DFT results

1. Pb4SnS3Se2 (space group #44), -3% (100) biaxial strain: SevenNet-l3i5 (machine-learned potential) volume 26.9 Å³/atom
2. Au2In2BiSb (space group #115), +1% (001) biaxial strain: HSE06 volume 25.9 Å³/atom
3. AgAu2TeSe3Br (space group #8): GGA-PBEsol volume 26.1 Å³/atom
4. Nb2C (space group #164): HSE03 volume 13.9 Å³/atom
5. V2Ni3 (space group #139): PET-OMat-S (machine-learned potential) volume 11.6 Å³/atom
6. Hg2SeTe (space group R3m), +3% biaxial strain in the (11-20) plane: r²SCAN volume 33.5 Å³/atom
7. Ir4P4Te3S (space group #146): LDA volume 17.4 Å³/atom
8. L12 ZrRh3 (space group #221), +3.6% (111) biaxial strain: GGA-PBEsol volume 15.6 Å³/atom [observed: unstrained ZrRh3 (Pm-3m): volume 14.68 Å³/atom (diffraction)]
9. fluorite-type CoSi2, +1% (001) biaxial strain: GGA-PBEsol volume 12.6 Å³/atom [observed: unstrained CoSi2 (Fm-3m): volume 12.87 Å³/atom (diffraction)]
10. Ta2CdC (space group #194): SG4 volume 15.2 Å³/atom
11. V6AlGe (space group #38): GGA-PBEsol volume 13.3 Å³/atom
12. Ba8Cu3Au (space group #12): GGA-PBEsol volume 37.6 Å³/atom
13. CaCdF4 (space group #123): LDA volume 12.5 Å³/atom
14. ordered Sn1.5Si1.5Pb (space group #38): mBEEF volume 30.1 Å³/atom
15. HfSeTe (space group #216): PET-OMAD-S (machine-learned potential) volume 27.4 Å³/atom
16. V5Pd (space group #65): LDA volume 12.8 Å³/atom
17. TiIrP (space group #189): LDA volume 13.5 Å³/atom
18. RbKSc2S4 (space group #187): GGA-PBEsol volume 22.8 Å³/atom
19. Sn4SeS5 (space group Pm): r2SCAN+rVV10 volume 23.6 Å³/atom
20. Pd3PtTe4 (space group C2/m): GGA-PBEsol volume 21.1 Å³/atom
21. pyrochlore-type Sc2Si2O7, -2% (111) biaxial strain: r²SCAN volume 8.9 Å³/atom [observed: unstrained Sc2Si2O7 (C2/m): volume 11.47 Å³/atom (diffraction)]
22. In3Al2P2As3 (space group #160), -0.5% (0001) biaxial strain: PET-OMat-S+D3(BJ) (machine-learned potential) volume 24.8 Å³/atom
23. Pb3BeN2O (space group P4/mmm): BLYP volume 18.5 Å³/atom
24. TiWGe2Si2 (space group #5): HSEsol volume 14.2 Å³/atom
25. HfZr2SiC4 (space group #156), -0.75% (11-20) biaxial strain: LDA volume 14.2 Å³/atom
26. MgZn2SeTe2 (space group #44): r²SCAN volume 28.0 Å³/atom
27. ordered Sn0.25Si0.25Ge0.5 (space group #42): SOGGA volume 25.9 Å³/atom
28. Zn2Sn2BiP2As (space group C2): PET-MAD-S 1.6 (machine-learned potential) volume 25.9 Å³/atom
29. Rb2Mg2SbBi (space group P4mm): GGA-PBEsol volume 34.2 Å³/atom
30. RbSrH2F (space group #123): WC volume 21.1 Å³/atom
31. tetragonal ZrO2: rigid-ion Morse (force field) (remark: doubtful) volume 11.0 Å³/atom [observed: volume 11.16 Å³/atom (diffraction)]
32. RbKNaAs (space group #216): PBE0 volume 30.3 Å³/atom